PBE gives Al1 In1 O3 (R-3c) ((0001) in-plane biaxial strain of +2%) a theoretical Eg of 1.66 eV.
MACE-MPA-0 (machine-learned potential) predicts that Au1 Nb6 Pt1 (Pm-3) ((001) in-plane biaxial strain of -2.4%) has an average volume per atom of 17.2 A^3/atom.
rigid-ion Morse (force field) predicts that SnSiO4 (P-3m1) has a frequency of the lowest Γ-point optical mode (negative values denote imaginary frequencies) of -218.2 cm⁻¹.
PBEsol predicts that ordered W0.5Mo0.5N (Cc) (ε_biax = +1.5% in the (010) plane, all other strains zero) has a density of states within about 0.4 eV of the Fermi energy of 0.404 states/eV per atom, a strain energy per atom of 12.28 meV atom⁻¹ and a half-trace of the in-plane stress tensor (compression negative) of 13.13 GPa.
MACE-MPA-0 (machine-learned potential) predicts that C1 Ge2 N4 (Aea2) has an average volume per atom of 15.8 A^3/atom.
r2SCAN gives As2 In6 P1 Sb3 (P3m1) an elastic stiffness constant C44 of 22.11 GPa, a ν_VRH of 0.289, a Vickers hardness (empirical model) of 3.734 GPa, a polycrystalline longitudinal sound velocity of 3.908 km s⁻¹, a polycrystalline shear wave velocity of 2.128 km s⁻¹ and an elastic-constant Debye temperature TD of 224.3 K.
LAK gives PtPdSi2 (Pmn21) (-3% biaxial strain in the (001) plane) a theoretical Eg of 0.00 eV.
HSE03 predicts that marcasite-type osmium diphosphide (Pnnm) ([010] axis strained uniaxially by +1.6%) has a theoretical Eg of 1.29 eV. In the lab, unstrained OsP2 (Pnnm) shows an optical gap of 1.2 eV (ceramic, 298 K, approximate, sintered sample, diffuse reflectance).
rev-vdW-DF2 predicts that Sn2Ge2Se3Te (Pm) (+1.6% uniaxial strain along [010]) has an average volume per atom of 27.0 A^3/atom.
PBE predicts that Li1 Ni1 Sn4 (I4/mcm) has a unit-cell parameter a of 6.542 Å and a c of 11.94 Å.
rVV10 gives Ge1 Pb1 Se3 (P3m1) ((0001) in-plane biaxial strain of +1.5%) a relative change in the (0001) interplanar spacing of -1.748 %.
PET-OMat-S (machine-learned potential) gives Ce3 Cl3 O6 Ta1 (P6_3/m) ((0001) in-plane biaxial strain of +0.8%) an average volume per atom of 16.0 A^3/atom. In experiments on unstrained Ce3 Cl3 O6 Ta1 (P63/m), the volume is 15.49 Å³/atom (diffraction).